Computed values

[GGA-PBEsol] wakefieldite (YVO₄), (001)-plane biaxial strain: -4.5%, cell clamped out of plane (remark: without LO-TO splitting): highest Γ-point phonon frequency = 988 1/cm [expt.: unstrained YVO4 (I41/amd): highest zone-centre phonon 891 cm⁻¹ (powder, FT-Raman)]
[r²SCAN] tetragonal CuAl₃P₂Se₂ in #115 (remark: without LO-TO splitting): highest Γ-point phonon frequency = 454 1/cm